Computed values

Measurements on bulk Si3N4 (amorphous) find a band gap of 5.0 eV (298 K). With GLLB-SC, we obtain for the (0001) face of β-trisilicon tetranitride (P6₃/m) (film 4.4 angstroms in thickness) a computed bandgap of 3.34 eV.

With PBE, we obtain for the (110) face of CdSe (cadmium(II) selenide) (Fm-3m) (film 6.0 angstroms in thickness) an electronic DOS in a window of about ±0.2 eV centered on the Fermi energy of 0.336 states/eV per atom.

Calculations on the (001) face of RhCo (C2/m) (film 11.8 angstroms in thickness) with PBEsol yield an E_surf of 2.65 J m-2.

Calculations on a sheet of Hf3SSe5 (R3) (2 layers) with optB88-vdW yield an effective mass of electrons of 0.38 m₀.

With r²SCAN, we obtain for LaY2AlO6 (R3) a formation energy of -3.57 eV/atom.

With SevenNet-l3i5 (machine-learned potential), we obtain for Ti₃Ge₂Si₄ (C222) a formation energy of -0.53 eV/atom.

Experiment gives Ta2O5 (phase not stated) an electron affinity of 3.3 eV. With r²SCAN, we obtain for the (001) face of B-ditantalum pentoxide (film 10.7 angstroms in thickness) an electron affinity (EA) of 5.40 eV.

In the lab, BiOBr (P4/nmm) shows a volume of 20.64 Å³/atom (diffraction). With SevenNet-l3i5+D3(BJ) (machine-learned potential), we obtain for tetragonal bismuth(III) oxybromide a volume per atom of 20.7 A^3/atom.